{"compound": "Ga2Sc2AlN5", "space_group": "R3m", "system": "at 9 GPa", "method": "evGW0@r2SCAN", "computed direct band gap [eV]": 2.750}
{"compound": "Ga4Al2P3As3", "space_group": "P-4m2, #115", "method": "r2SCANh", "computed direct band gap [eV]": 2.234}
{"compound": "BeZnSn2P2As2", "space_group": "P1, #1", "method": "DD-r2SCANH", "computed direct band gap [eV]": 1.574}
{"compound": "Fr2CuAgTiS4", "space_group": "C222, #21", "system": "+2% [010] uniaxial strain", "method": "rVV10", "computed direct band gap [eV]": 1.902}
{"compound": "Cu2CdGeSe3Te", "space_group": "Cm, #8", "system": "+1% [010] uniaxial strain", "method": "GW (G₀W₀@r2SCAN)", "computed direct band gap [eV]": 0.281}
{"compound": "CdZn3O4", "space_group": "R-3m", "system": "on the lattice of MgZn3O4", "method": "GGA-PBEsol", "computed direct band gap [eV]": 0.633, "experimental value": "CdZn3O4 (alloy, P63mc): band gap = 2.46 eV (film, near-band-edge luminescence)"}
{"compound": "Rb2PbCd2S4", "space_group": "C2/m, #12", "method": "LDA", "computed direct band gap [eV]": 1.863}
{"compound": "Ba2Sc2O5", "space_group": "P4/mmm", "system": "at 6 GPa", "method": "r²SCAN", "computed direct band gap [eV]": 1.969}
{"compound": "AlBiO4", "space_group": "Cmmm, #65", "method": "HSE", "computed direct band gap [eV]": 1.377}
{"compound": "Pb2ZnSn3S6", "space_group": "C2/m, #12", "system": "lattice fixed to that of Pb2CdSn3S6", "method": "HSEsol", "computed direct band gap [eV]": 1.002}
{"compound": "K2BeGeTe4", "space_group": "I-4", "system": "+2% biaxial strain in the (001) plane", "method": "r²SCAN", "computed direct band gap [eV]": 1.629}
{"compound": "Al4NP3", "space_group": "Amm2, #38", "method": "HSE", "computed direct band gap [eV]": 0.466}
{"compound": "1T-HfS2", "system": "-4.5% [11-20] uniaxial strain", "method": "BEEF-vdW", "computed direct band gap [eV]": 1.693}
{"compound": "Cs3PS3", "space_group": "R3m, #160", "method": "GW (G₀W₀@LDA)", "computed direct band gap [eV]": 3.916}
{"compound": "SrFI", "space_group": "P4/nmm, #129", "system": "lattice fixed to that of BaFI", "method": "SCAN", "computed direct band gap [eV]": 4.659}
{"compound": "CuAl3Sb2Te2", "space_group": "P-4m2, #115", "method": "HISS", "computed direct band gap [eV]": 1.972, "directionally averaged hole effective mass (harmonic mean) [m_e]": 0.279}
{"compound": "Ag2Ga2S3Te", "space_group": "C2, #5", "system": "biaxially strained by +3% in the (001) plane", "method": "r²SCAN", "computed direct band gap [eV]": 1.145}
{"compound": "AlB2N3", "space_group": "P3m1, #156", "method": "PBE0", "computed direct band gap [eV]": 6.464}
{"compound": "CdHgS2", "space_group": "I-42d, #122", "system": "biaxially strained by +1.5% in the (100) plane", "method": "r²SCAN", "computed direct band gap [eV]": 0.561}
{"compound": "MgCd2O3", "space_group": "P-3m1, #164", "system": "biaxially strained by +0.75% in the (0001) plane", "method": "HSE", "computed direct band gap [eV]": 2.051}
{"compound": "SrTiF6", "space_group": "R-3m", "system": "-2.25% biaxial strain in the (0001) plane", "method": "r²SCAN", "computed direct band gap [eV]": 4.970}
{"compound": "Rb2LiIrF6", "space_group": "Fm-3m, #225", "method": "LDA", "computed direct band gap [eV]": 2.198}
{"compound": "NaYAs2O7", "space_group": "C2, #5", "system": "+2% [100] uniaxial strain", "method": "r2SCAN+D3(BJ)-ATM", "computed direct band gap [eV]": 4.634}
{"compound": "Ge5SSeTe3", "space_group": "Cm, #8", "method": "optB88-vdW", "computed direct band gap [eV]": 0.533}